- Ca<sub>2</sub>HfSnO<sub>6</sub> [Pmm2]: DFT-r2SCAN electron band mass 0.39 m₀
- L12 Pt<sub>3</sub>Fe: DFT-PBE (remark: not the ground state) mean atomic volume 15.0 Å³/atom [measured: volume = 14.42 Å³/atom (diffraction)]
- CoFe2O4 [Fd-3m], +1.5% biaxial strain in the (001) plane: LAK (remark: doubtful) E<sub>strain</sub> -178.7 meV per atom, direction-averaged in-plane stress σ<sub>ip</sub> (positive for tension) 2.973 GPa
- MgSnAs<sub>2</sub> [Ima2], with the lattice vectors of MgSnSb<sub>2</sub>: DFT-r2SCAN density of electronic states g(E) within roughly 0.2 eV on either side of the Fermi level 0.443 states/eV per atom
- ordered Ge<sub>1.5</sub>Si<sub>1.5</sub>N<sub>4</sub> [P-6]: PBE0@PBE theoretical min. direct gap 5.253 eV
- ZrV<sub>4</sub>N<sub>5</sub> [R-3m]: MACE-MPA-0 (machine-learned potential) bulk modulus K 244 GPa
- Sn3SiGe4 [Cm], -1% biaxial strain in the (001) plane: DFT-r2SCAN E<sub>strain</sub> 1.974 meV per atom, direction-averaged in-plane stress σ<sub>ip</sub> (positive for tension) -1.193 GPa
- PtAg<sub>3</sub> [Pm-3m]: PET-OMat-S (machine-learned potential) longitudinal acoustic velocity (polycrystalline average) 3.659 km/s, polycrystalline transverse sound velocity 1.684 km/s, Debye temperature derived from elastic moduli 219.6 K
- ordered Sn<sub>0.5</sub>Ge<sub>0.5</sub>Bi<sub>2</sub>Se<sub>4</sub>, 2D sheet: HSE06+D3(BJ) theoretical min. direct gap 0.517 eV
- wurtzite InAs [P63mc], -1% biaxial strain in the (0001) plane: DFT-PBEsol unit-cell edge length a 4.256 Å, unit-cell parameter c 7.103 Å, mass density 5.657 g/cm³, average nearest-neighbor distance ⟨d<sub>NN</sub>⟩ 2.621 Å, minimum first-shell distance around In 2.621 Å, longest In bond length in the first coordination shell 2.639 Å [measured: unstrained InAs (F-43m): density = 5.67 g/cm³; unstrained InAs (wurtzite, P63mc): a = 4.274 Å]
- CrFeCN [P3m1], biaxially strained by -1.6% in the (0001) plane: DFT-PBEsol total magnetic moment per atom 0.50 Bohr magnetons per atom
- ZrHfNbN<sub>3</sub> [Imm2]: MACE-MPA-0 (machine-learned potential) (remark: without LO-TO splitting) highest Γ-point phonon frequency 503 cm⁻¹